First-principles data

Nb6MoRu in Pmmm; mBEEF; density of states within about 0.2 eV of the Fermi level: 0.672 states/eV per atom
Al2 La1 Li3 in P6/mmm; DFT (PBEsol); lowest optical phonon at the zone centre (negative if imaginary): 80.53 cm⁻¹
Ag2 S4 Si1 Zn1 in Pc, under uniaxial strain of +3% in the [010] direction; hybrid DFT (HSE06); computed band gap: 2.9 eV; vs experiment: unstrained Ag2 S4 Si1 Zn1 (Pc): optical gap = 3.28 eV (at an unstated temperature, by diffuse reflectance spectroscopy)
Se6 Sn1 Te4 Zr4 in P3m1; r2SCAN+rVV10; formation energy: -1.1 eV per atom
Ag2 Se3 Si1 in Cmc2_1; SevenNet-0 (machine-learned potential); shear modulus (Hill average): 9.91 GPa; Young's modulus (Hill average): 27.22 GPa; Poisson's ratio (Hill average): 0.374; longitudinal speed of sound in a polycrystal: 3.065 km/s; transverse speed of sound in a polycrystal: 1.375 km/s; elastic Debye temperature: 157.1 K
Bi1 Cd2 Cs2 P1 in P4mm, constrained to the Cs2Cd2AsBi lattice; HSE12 (remark: doubtful); computed band gap: 0.5 eV
Te3 V1 in Cmcm, 2 GPa; r2SCAN+D3(BJ); longest distance from V to its first shell of neighbours: 2.885 Å; change in volume: -4.119 %
C24H20ClNO2S2 in P-1; HSE06+D3(BJ); computed band gap: 1.3 eV
4H-GeC in P6_3mc, under uniaxial strain of -1.5% in the [0001] direction; hybrid DFT (HSE06); computed smallest direct gap: 4.066 eV; hole mass (harmonic mean over directions): 0.401 m_e
S2 Se2 Ti1 W1 in P-3m1, constrained to the NbWS2Se2 lattice; r2SCAN+D3(BJ); mean distance to the nearest neighbour: 2.457 Å; mean distance from the Ti site to its 6 nearest neighbours: 2.474 Å
O2 Y3 in R-3m, constrained to the Y3N2 lattice; DFT (PBEsol); shear modulus (Hill average): 45.09 GPa; Young's modulus (Hill average): 114.6 GPa; elastic constant C11: 165.7 GPa; elastic constant C12: 53.34 GPa; elastic constant C13: 45.98 GPa; elastic constant C33: 133.1 GPa
C4H5NO3 in P2_12_12_1, 2 GPa; MS1 (remark: doubtful); hole mass (harmonic mean over directions): 6.520 m_e
Cu2 La1 O4 in I4_1/a; DFT (PBEsol); density of states within about 0.4 eV of the Fermi level: 0.402 states/eV per atom; spin polarisation near the Fermi level: 10.06 %; largest spin moment on one atom: 0.220 μB
Ca2 Ir1 O4 in I4/mmm; HLE17; reflectance at 589 nm: 11.45 %; refractive index at 589 nm: 1.975; extinction coefficient at 589 nm: 0.266; refractive index at 193 nm: 2.387; extinction coefficient at 193 nm: 1.745
TaCoNi2Al4 in P4/mmm; PET-OMat-S (machine-learned potential) (remark: without LO-TO splitting); highest zone-center phonon: 360 cm⁻¹
Mo1 Ni5 Ru1 Ta1 in Pmm2; SevenNet-0 (machine-learned potential); bulk modulus: 229 GPa